Simulation summary

Compound	Symmetry	System	experiment	Functional	Remark	Result
trirutile-type nickel tantalate	-	Ga_Ni, 1 out of 4	-	HSE06	-	calculated largest energy gap near the Fermi level 3.378 eV; calculated gap between the highest occupied and lowest unoccupied levels 0.000 eV; total magnetization of the cell 5 μB; highest spin moment of any atom 1.720 μB
RhPd5	P4/mmm	(101) facet, slab thickness = 5.3 Å	-	MS-B86bl	-	work function φ 4.83 eV
Pt3Ni	I4/mmm	(100) facet, slab thickness = 5.7 Å	-	HSE06	doubtful: the cells may be in different spin or electronic states, so their differences needn't come from the stated change	net spin moment 0.51 μ_B/atom
HfTi2Ge2	P4/mbm	(100) facet, slab thickness = 10.4 Å	-	PBEsol	-	work function φ 4.02 eV
HfTiV2N4	R3m	(11-20) facet, slab thickness = 4.5 Å	-	HSE06	-	density of states N(E) averaged over approximately EF ± 0.2 eV 0.340 states/eV per atom
ordered Hg0.375Zn0.625S	Pm	neutral Vac_Hg (site 1 of 3), simulation box of 32 atoms	-	AM05	doubtful: the moment doesn't fit the electron count, so bands are partly filled on this k-mesh	total magnetization of the cell 0.750 μB; highest spin moment of any atom 0.288 μB
NaAu3Co4O8	Imm2	-	-	PBEsol	-	ω_max(Γ) of the simulation cell 649.9 cm⁻¹
cubic perovskite BaMoO3	Pm-3m	Ag_Mo, 1 out of 8	-	r²SCAN	-	density of states N(E) averaged over approximately EF ± 0.4 eV 0.417 states/eV per atom
IrGaAl4	I4_1/amd	(010) facet, slab thickness = 8.4 Å	-	HSE06	-	density of states N(E) averaged over approximately EF ± 0.2 eV 0.313 states/eV per atom
SrPd2In	P6_3/mmc	-	-	HSE06	-	calculated band gap Eg 0.00 eV
MnTa2F12	P-1	-	-	LDA	-	net spin moment 0.33 μ_B/atom
ScAuSi	P-6m2	neutral Sc vacancy (site 2 of 2), 24-atom cell, from the pure elements	-	r²SCAN	-	energy of formation 2.81 eV
Hf2Te3	R-3	-	-	r²SCAN	-	length of lattice vector a 7.015 Å; cell length c 19.80 Å; ρ 8.737 g/cm^3; avg. NN distance rNN 2.886 Å; minimum interatomic distance 2.880 Å
YRu2Ga2B	P4/mmm	Ir_Ru, 1 out of 8	-	HSE06	-	density of states N(E) averaged over approximately EF ± 0.4 eV 0.244 states/eV per atom
Cd2In2O5	R3m	-	-	MACE-MPA-0 (machine-learned potential)	-	compression modulus 117 GPa
Pb3CdSSe3	Cm	(010) facet, slab thickness = 8.4 Å	-	HLE16	-	CBM depth below vacuum 3.64 eV
MnCo3Al2	P4/mmm	(101) surface, 10.7 Å film	-	PET-OMat-S (machine-learned potential)	-	specific surface energy 2.61 J m⁻²
LiAgC2	P-6m2	(11-20) facet, slab thickness = 9.4 Å	-	HLE16	-	CBM depth below vacuum 4.06 eV
CoPt4Ni4	I4/mmm	(100) surface, 4.0 Å film	-	PBEsol	-	density of states N(E) averaged over approximately EF ± 0.2 eV 1.687 states/eV per atom; degree of spin polarisation around EF -70.94 %; highest spin moment of any atom 2.061 μB
YFeGe	I4/mmm	Zn_Ge, 1 out of 10	-	PBEsol	-	substitutional energy 1.74 eV
RbBS2	R-3c	(10-10) facet, slab thickness = 7.6 Å	-	HISS+SOC	-	ionization potential 5.71 eV
Sr2Bi2O2Te3	C2/m	-	-	WC	-	calculated band gap Eg 0.87 eV
Mg5Zr4	I4/mmm	(100) facet, slab thickness = 9.8 Å	-	r2SCAN+SOC	doubtful: it includes the strain energy of another functional's geometry	specific surface energy 1.14 J m⁻²
Hf4AuGeN2	P-6m2	-	-	OFR2	-	density of states N(E) averaged over approximately EF ± 0.4 eV 0.393 states/eV per atom
InGaAl3Sb5	R3m	-	-	PBEsol	-	calculated gap between the highest occupied and lowest unoccupied levels 0.127 eV
ordered Hf0.875Zr0.125N	P-1	S_N (site 3 of 4), 1 out of 16	-	HSE06	-	density of states N(E) averaged over approximately EF ± 0.4 eV 0.264 states/eV per atom
germanium monosulfide	P6_3mc	2D slab, layer count 2	GeS (orthorhombic layered, Pnma): ionisation energy = 5.74 eV (XPS)	rVV10	doubtful	ionization potential 6.36 eV
InAlTe2S	Cm	-	-	r2SCAN+D3(BJ)	-	mean nearest-neighbour (NN) separation for sulfur 2.310 Å; mean nearest-neighbour (NN) separation for tellurium 2.614 Å
Au2Ag	Pnma	(100) surface, 11.6 Å film	-	vdW-DF-C09	doubtful: the k-mesh, or the interpolation on it, may be too coarse	work function φ 4.69 eV
La4O	Pm-3m	-	-	PBEsol	-	density of states N(E) averaged over approximately EF ± 0.4 eV 1.084 states/eV per atom
Pb2CdSnTe4	P4mm	(110) facet, slab thickness = 9.5 Å	-	HSE06	-	calculated band gap Eg 0.54 eV
CoPTe	P2_1/c	-	-	PBEsol	-	atomic volume 16.6 Å^3/atom